Simulation summary

Formula  Symmetry  Functional  Onset of the high-absorption region (α ≥ 10/μm) [eV]  Reflectance R at λ = 589 nm [%]  Index of refraction n for 589 nm light  Extinction coefficient at 589 nm  Index of refraction n for 193 nm light  Extinction coefficient at 193 nm  observed
YGa2AlN4  Pmm2  HSE06  4.220  15.86  2.324  0.000  2.845  1.046  -
orthorhombic Li3BiO4  Fmmm, No. 69  HLE16  2.237  18.72  2.445  0.404  1.175  0.899  -
cubic potassium metatantalate  -  revTPSS  2.989  18.78  2.530  0.000  0.794  1.463  refractive index 2.2256 (single crystal, at 633 nm, refractive index at 1539 nm)
monoclinic Ag2Al2SSe3  C2, No. 5  BEEF-vdW  3.116  23.17  2.848  0.144  2.348  1.907  -